{"compound": "MgZr2Cu3", "space_group": "P-3m1", "method": "DFT-PBE", "volume [Å³ per atom]": 16.9}
{"compound": "Eu1 K1 Na1 O5 Ta1", "space_group": "P4/nmm", "method": "DFT (r2SCAN)", "volume [Å³ per atom]": 14.7, "lab value": "volume = 14.78 Å³/atom (294 K, diffraction)"}
{"compound": "Cs2 Se3 Tl4", "space_group": "P-1", "method": "r2SCAN+rVV10", "formation energy [eV per atom]": -0.75}
{"compound": "Au1 Br6 Cs2 Cu1", "space_group": "I4/mmm", "method": "r2SCAN+rVV10", "magnetic moment [μB per atom]": 0.00}
{"compound": "P2 Sn2 Sr1", "space_group": "R-3m", "method": "r2SCAN+rVV10", "formation energy [eV per atom]": -0.62}
{"compound": "FrAgAt2", "space_group": "P4/nmm", "method": "r2SCAN+rVV10", "energy above competing phases [meV/atom]": 16}
{"compound": "Cl1 Fe1 O1", "space_group": "Imma", "method": "r2SCAN+rVV10", "formation energy [eV per atom]": -1.37, "lab value": "Cl1 Fe1 O1 (rhombic, Pmmn): formation enthalpy = -408.4 kJ/mol (298 K)"}
{"compound": "K1 Mn3 O6", "space_group": "P21/c", "method": "r2SCAN+U", "volume [Å³ per atom]": 14.0}
{"compound": "Al1 Cd2 Li1 S4", "space_group": "P-42m", "method": "HSEsol", "magnetic moment [μB per atom]": 0.00}
{"compound": "AgLa2FeO6", "space_group": "P21/c", "method": "DFT-PBE", "magnetic moment [μB per atom]": 0.00}
{"compound": "Cl3 K1 Ni1", "space_group": "I4/mcm", "method": "r2SCAN+U+rVV10", "volume [Å³ per atom]": 21.9, "lab value": "Cl3 K1 Ni1 (P63cm): volume = 23.80 Å³/atom (diffraction)"}
{"compound": "F1 Fe1 Ni1 O4 P1", "space_group": "C2/c", "method": "PBE+U", "magnetic moment [μB per atom]": 0.00}